{"compound": "AuRb3I2", "space_group": "I4/mmm", "method": "DD-r2SCANH", "computed lowest direct bandgap [eV]": 4.850}
{"compound": "NaScSe2", "space_group": "R3m", "method": "HISS", "computed lowest direct bandgap [eV]": 3.385}
{"compound": "Cd4SSe2Te", "space_group": "R3m", "system": "fixed Hg4SSe2Te cell", "method": "r2SCANh", "computed lowest direct bandgap [eV]": 0.886}
{"compound": "PdBaS2O6", "space_group": "C2/c", "method": "SCAN0", "computed lowest direct bandgap [eV]": 4.490}
{"compound": "Au4Fr4Se3S", "space_group": "Imm2", "system": "at p = 3 GPa", "method": "DD-RSH-CAM+SOC", "computed lowest direct bandgap [eV]": 3.325}
{"compound": "vacancy-ordered double perovskite cesium hexachloroplumbate(IV)", "method": "CAM-B3LYP", "computed lowest direct bandgap [eV]": 5.652}
{"compound": "HgCd5S4Te2", "space_group": "P3m1", "method": "HISS", "computed lowest direct bandgap [eV]": 0.743, "orientationally averaged effective hole mass (harmonic average) [m_e]": 0.329}
{"compound": "strontium titanate (SrTiO3)", "space_group": "R-3", "system": "+3% biaxial strain parallel to (10-10), zero out-of-plane strain", "method": "HISS", "computed lowest direct bandgap [eV]": 6.056, "experimental value": "unstrained SrTiO3 (cubic perovskite, Pm-3m): smallest direct gap = 3.77 eV (single crystal, 300 K, spectroscopic ellipsometry)"}
{"compound": "MgSc2HfN4", "space_group": "P2/m", "system": "+3% uniaxial strain along [100]", "method": "HISS+SOC", "computed lowest direct bandgap [eV]": 1.170, "strain energy Es [meV/atom]": 12.72, "uniaxial stress (tension positive) [GPa]": 11.93}
{"compound": "Al3ScInN5", "space_group": "R3m", "system": "uniaxial strain ∥ [0001]: -1.2%", "method": "DFT-HSE06", "computed lowest direct bandgap [eV]": 2.846, "strain energy Es [meV/atom]": 1.882, "uniaxial stress (tension positive) [GPa]": -4.116}
{"compound": "magnesium metasilicate (MgSiO3)", "space_group": "P21/m", "method": "QSGW", "computed lowest direct bandgap [eV]": 9.530, "experimental value": "MgSiO3 (enstatite, Pbca): band gap = 8.8 eV (300 K, normal-incidence specular reflectance)"}
{"compound": "IrAgK2Cl6", "space_group": "P-3m1", "system": "uniaxial strain ∥ [1-100]: +0.5%", "method": "DFT-HSE06", "computed lowest direct bandgap [eV]": 3.589, "strain energy Es [meV/atom]": 0.047, "uniaxial stress (tension positive) [GPa]": 0.071}
{"compound": "2H-CuScO2", "system": "uniaxial strain ∥ [1-100]: -3%", "method": "DFT-HSE06", "computed lowest direct bandgap [eV]": 3.706, "experimental value": "unstrained CuScO2 (3-layer polytype, R-3m): optical gap = 3.88 eV (powder, UV-vis absorption spectra)"}
{"compound": "ZnCdTl2F6", "space_group": "P4/mmm", "method": "B3PW91", "computed lowest direct bandgap [eV]": 5.535}
{"compound": "GaZn2AgSe4", "space_group": "I-42m", "system": "uniaxial strain ∥ [110]: +1.2%", "method": "DFT-HSE06", "computed lowest direct bandgap [eV]": 1.752, "strain energy Es [meV/atom]": 0.713, "uniaxial stress (tension positive) [GPa]": 0.790}
{"compound": "Ag2HgGeS4", "space_group": "I-42m", "system": "-2% biaxial strain in the (001) plane", "method": "optB86b-vdW", "computed lowest direct bandgap [eV]": 0.282}
{"compound": "Sc5LuN6", "space_group": "P-3m1", "method": "DFT-HSE06", "computed lowest direct bandgap [eV]": 1.877}
{"compound": "In2Al2P3Sb", "space_group": "Amm2", "method": "DFT-HSE06", "computed lowest direct bandgap [eV]": 1.278}
{"compound": "m-lanthanum niobate", "system": "-1% (010) biaxial strain", "method": "r2SCANh", "computed lowest direct bandgap [eV]": 5.273, "experimental value": "LaNbO4 (C2/c): optical gap = 4.35 eV (from a fit that allows for excitons, at an unstated temperature, by diffuse reflectance, on a powder)"}
{"compound": "chalcopyrite CdSiAs2", "space_group": "I-42d", "system": "-1% biaxial strain in the (100) plane", "method": "mBEEF", "computed lowest direct bandgap [eV]": 1.227, "experimental value": "unstrained CdSiAs2 (I-42d): band gap = 1.6 eV"}
{"compound": "Sr2CsO6I", "space_group": "R-3", "method": "DFT-HSE06", "computed lowest direct bandgap [eV]": 4.581}
{"compound": "HgSb2Se2Cl2", "space_group": "C2/m", "method": "DD-r2SCANH", "computed lowest direct bandgap [eV]": 1.728}
{"compound": "MgTiN2", "space_group": "R-3m", "system": "+3% biaxial strain in the (0001) plane, other dimensions held", "method": "revM06", "computed lowest direct bandgap [eV]": 4.294}
{"compound": "KTaO3", "space_group": "Pm-3m", "system": "+3.6% shear strain between [001] and [110]", "method": "TASK", "computed lowest direct bandgap [eV]": 3.665, "experimental value": "unstrained KTaO3 (Pm-3m): smallest direct gap = 4.15 eV (295 K, spectroscopic ellipsometry)"}